Computed values

## Mn4GaAlB4 (C2/m)
revPBE results
net spin moment: 0.17 μB/atom

## YScAlN3 (P3m1), +0.5% biaxial strain in the (0001) plane
WC results
theoretical minimum direct energy gap: 1.431 eV

## alpha-tantalum
r²SCAN results
D(E) averaged from about 0.2 eV below to about 0.2 eV above EF: 1.256 states/eV per atom
⟨vF⟩: 6.174 10⁵ m/s

## Hg₂AsI (R3m, no. 160)
GGA-PBE results
D(E) averaged from about 0.2 eV below to about 0.2 eV above EF: 0.084 states/eV per atom

## Y5CoSb3 (P63/mcm)
GGA-PBE results
mean atomic volume: 25.6 Å³ per atom

## ordered Ge₀.₂₅Si₀.₇₅O₂ (P-4, no. 81), (001) plane strained biaxially by +1.5%, remaining dimensions unchanged
HSE06@PBE results
theoretical bandgap energy: 7.12 eV

## Ba2CuMnF9 (P21)
r²SCAN results
largest local spin magnetic moment μ_spin: 3.740 μ_B

## Mg2Cd (Cmcm), +2.4% uniaxial strain along [010], other dimensions held
GGA-PBE results
theoretical bandgap energy: 0.00 eV

## elpasolite Cs2NaBiF6 (Fm-3m)
PBEsol+D3(BJ) results
mean atomic volume: 18.4 Å³ per atom
measured: volume = 19.40 Å³/atom (diffraction)

## CsCl-type LiAg (Pm-3m, no. 221)
r²SCAN results
D(E) averaged from about 0.2 eV below to about 0.2 eV above EF: 0.272 states/eV per atom
modulus of rigidity (Hill average): 13.90 GPa
E_VRH: 37.89 GPa
elastic modulus C11: 50.48 GPa
elastic modulus C12: 43.74 GPa
elastic modulus C44: 31.98 GPa

## RbKAl2H8 (Cmmm)
GGA-PBEsol results
minimum optical phonon frequency ω_min at the Γ point (imaginary modes negative): -104.1 cm^-1
one-third of the trace of the high-frequency dielectric tensor: 3.985
long-wavelength refractive index n∞ averaged over polarisation directions: 1.996

## Ba₃SrCo₄O₁₂ (Pm, no. 6), ferromagnetic order
GGA-PBEsol results
lattice parameter a: 4.730 angstrom
lattice constant b: 5.551 angstrom
cell length c: 9.564 angstrom
density: 6.133 g/cc
avg. NN distance rNN: 2.029 angstrom
conventional-cell β: 91.28 degrees

## ordered InSe₀.₅S₀.₅, nanosheet, under an in-plane biaxial strain of -1.2%
GGA-PBE results
remark: without LO-TO splitting
highest phonon wavenumber at q = 0 (without LO–TO splitting): 271 cm^-1

## Hf₂NiCu (Amm2, no. 38), under biaxial strain of +0.5% in the (001) plane
GGA-PBEsol results
maximum distance from Cu to its first-shell neighbors: 2.720 angstrom

## ZnTe (zinc telluride) (P6₃mc, no. 186)
GGA-PBEsol results
density: 5.726 g/cc
avg. NN distance rNN: 2.627 angstrom
lattice parameter a: 4.288 angstrom
cell length c: 14.06 angstrom
Te-site bond length averaged over the 4 nearest neighbours: 2.629 angstrom
measured: ZnTe (cubic, F-43m): density = 5.72 g/cm³ (298 K)

## Hf2Zr2Si3Ge (Pm), -2.4% biaxial strain in the (001) plane
GGA-PBEsol results
mean atomic volume: 16.8 Å³ per atom

## AlGa₂N₃ (Imm2, no. 44)
GGA-PBEsol results
mean atomic volume: 11.1 Å³ per atom

## ordered Sn₀.₇₅Ge₀.₂₅O₂ (Immm, no. 71), under uniaxial strain of -0.75% in the [010] direction
rigid-ion Morse (force field) results
mean atomic volume: 11.3 Å³ per atom

## SrCaCo₂O₄ (I4/mmm, no. 139), under biaxial strain of -0.75% in the (110) plane
GGA-PBE results
net spin moment: 0.52 μB/atom

## alpha-tellurium dioxide, under uniaxial strain of -3.6% in the [110] direction
PET-OMAD-S (machine-learned potential) results
energy relative to the unstrained structure: 8.156 meV atom⁻¹
applied uniaxial stress (σ > 0 for tension): -5.331 GPa

## CaCdGe (P-62m, no. 189), in the CaCdSn lattice
WC results
D(E) averaged from about 0.2 eV below to about 0.2 eV above EF: 0.172 states/eV per atom

## Mg10GeBi (C2), +0.8% biaxial strain in the (001) plane
GGA-PBE results
mean atomic volume: 23.1 Å³ per atom

## HfO₂ (hafnium oxide) (C2/m, no. 12)
GGA-PBE results
E_form: -3.53 eV/atom
measured: HfO2 (monoclinic, P21/c): formation enthalpy = -1144.7 kJ/mol (298 K)

## W₅Mo₂ (I4/mmm, no. 139), under biaxial strain of +1.2% in the (001) plane
GGA-PBEsol results
D(E) averaged from about 0.2 eV below to about 0.2 eV above EF: 0.519 states/eV per atom
energy relative to the unstrained structure: 8.298 meV atom⁻¹
mean in-plane stress σ∥ (positive = tensile): 6.874 GPa